First-principles data

half-Heusler TaFeSb
functional: DFT-PBEsol
computed E_gap: 0.8 eV
observed: band gap 0.53 eV (room-temperature FTIR reflectance)

PtCoO2 delafossite, (11-20) face, thickness t = 4.2 Å
functional: DFT (LDA)
computed E_gap: 0.0 eV
observed: bulk PtCoO2 (delafossite 3R, R-3m): band gap 0 eV (metallic, no gap)

CoPdNi6Ge4Si4 (Cm)
functional: rSCAN
computed E_gap: 0.0 eV

β-silicon carbide, (110) face, H-passivated thin film, t = 7.7 Å
functional: HSE06@PBE
computed E_gap: 3.0 eV
observed: bulk SiC (3C, F-43m): band gap 2.23 eV (298 K, indirect)

PbSnO2, 2D sheet
functional: PBE0@PBE
computed E_gap: 4.1 eV

Li2Bi2Se3S (Imm2)
functional: PBE0@PBE
computed E_gap: 1.2 eV

FeCoP (P-62m)
functional: DFT (LDA)
computed E_gap: 0.0 eV

SrSnO2, 2D sheet
functional: DFT-PBE
computed E_gap: 0.3 eV

ScRuGe (P-62m), (10-10) face, thickness t = 11.9 Å
functional: DFT-PBEsol
computed E_gap: 0.0 eV

CrB-type calcium monosilicide, (001) face, thickness t = 11.7 Å
functional: revPBE
computed E_gap: 0.0 eV

Ta2Nb4O15 (Cm)
functional: WC
computed E_gap: 2.7 eV

MoPb2 (P6222), (0001) face, thickness t = 15.1 Å
functional: PBEsol0
computed E_gap: 0.0 eV

ScGa3O6 (R3)
functional: DFT-r2SCAN
computed E_gap: 4.1 eV

FeCo3 (Pm-3m), (111) surface, 4.0 Å film
functional: DFT-PBEsol
computed E_gap: 0.0 eV

Hf3ZrO8 (I-42m)
functional: GW (G0W0@PBE)
computed E_gap: 6.0 eV

CsCl-type cesium hydride (Pm-3m), (110) face, thickness t = 13.6 Å
functional: HSEsol
computed E_gap: 2.7 eV
observed: CsH (Fm-3m): band gap 4.4 eV (at zero pressure)